First-principles data

HISS predicts that Ag2CdI4 (space group I-42m, tetragonal) ((100) biaxial strain, ε = +1.2%) has a lowest zone-centre optic mode frequency (negative when imaginary) of 28.94 cm-1.
r2SCAN meta-GGA predicts that Ni2AuSn2 (space group P3m1) (at 3 GPa) has a lowest zone-centre optic mode frequency (negative when imaginary) of 67.61 cm-1.
r2SCAN meta-GGA predicts that KIn3Br4 (space group Cmmm) has a lowest zone-centre optic mode frequency (negative when imaginary) of -32.78 cm-1, a mean high-frequency relative permittivity of 4.682 and a static refractive index n(0) averaged over directions of 2.164.
PET-MAD-S 1.6 (machine-learned potential) predicts that LiYSeTe (space group P3m1, trigonal) has a lowest zone-centre optic mode frequency (negative when imaginary) of 86.74 cm-1, a κ_l,avg (300 K) of 6.605 W m-1 K-1, an in-plane (⊥ c) lattice thermal conductivity at 300 K of 8.060 W m-1 K-1, a lattice thermal conductivity in the c direction at 300 K of 3.695 W m-1 K-1 and a Tr(κ_L)/3 at 300 K with zero isotopic mass variance of 6.751 W m-1 K-1.
r2SCAN meta-GGA predicts that Zr2Ir (space group I4/mcm) (+1.5% shear strain between [100] and [001]) has a lowest zone-centre optic mode frequency (negative when imaginary) of 83.58 cm-1.
DFT (PBEsol) predicts that hexagonal ZrO (space group P-62m) has a lowest zone-centre optic mode frequency (negative when imaginary) of 189.7 cm-1.
MACE-MPA-0 (machine-learned potential) gives Sc2IrAg (space group P4/mmm) a lowest zone-centre optic mode frequency (negative when imaginary) of 82.33 cm-1.
DFT-LDA gives KIrS2 (space group R3m, rhombohedral) (+3% strain along [0001], no Poisson relaxation) a lowest zone-centre optic mode frequency (negative when imaginary) of 106.9 cm-1.
r2SCAN meta-GGA predicts that Mo3WN4 (space group P-6m2, hexagonal) (+1.6% strain along [11-20], no Poisson relaxation) has a lowest zone-centre optic mode frequency (negative when imaginary) of 110.5 cm-1.
DFT (PBEsol) gives YGaV2O8 (space group I-4, tetragonal) (constrained to the YScV2O8 lattice) a lowest zone-centre optic mode frequency (negative when imaginary) of -88.46 cm-1, a mean high-frequency relative permittivity of 6.074, a static refractive index n(0) averaged over directions of 2.465 and an optical anisotropy Δn (n_e − n_o) of -0.193.
r2SCAN meta-GGA gives MgAuCuGa (space group F-43m, cubic) a lowest zone-centre optic mode frequency (negative when imaginary) of 81.61 cm-1.
r2SCAN meta-GGA predicts that CrSnO2 (space group P63/mmc) (-0.75% biaxial strain in the (11-20) plane) has a lowest zone-centre optic mode frequency (negative when imaginary) of 38.44 cm-1.
r2SCAN meta-GGA gives smithsonite (ZnCO3) (space group R-3c) (at 6 GPa) a lowest zone-centre optic mode frequency (negative when imaginary) of 156.1 cm-1, a κ_l,avg (300 K) of 8.315 W m-1 K-1, an in-plane (⊥ c) lattice thermal conductivity at 300 K of 8.063 W m-1 K-1, a lattice thermal conductivity in the c direction at 300 K of 8.818 W m-1 K-1 and a Tr(κ_L)/3 at 300 K with zero isotopic mass variance of 8.487 W m-1 K-1. Measurements on ZnCO3 (R-3c) find a thermal conductivity of 3.47 W/(m K) (polycrystal, 308 K, Birch-type apparatus on machined disks). Measurements on ZnCO3 (smithsonite, R-3c) at ambient pressure find a thermal conductivity of 2.56 W/(m K) (298 K).
SevenNet-l3i5+D3(BJ) (machine-learned potential) predicts that Ruddlesden-Popper Ba2ZrO4 (space group I4/mmm) (-1.5% biaxial strain in the (001) plane) has a lowest zone-centre optic mode frequency (negative when imaginary) of 83.55 cm-1.
rVV10 predicts that In4SeS3 (space group Cm, monoclinic) ((100) biaxial strain, ε = -0.5%) has a lowest zone-centre optic mode frequency (negative when imaginary) of 42.76 cm-1.
DFT (PBEsol) predicts that Ti3WPd2 (space group Cmmm, orthorhombic) (at a pressure of 1.5 GPa) has a lowest zone-centre optic mode frequency (negative when imaginary) of 102.4 cm-1.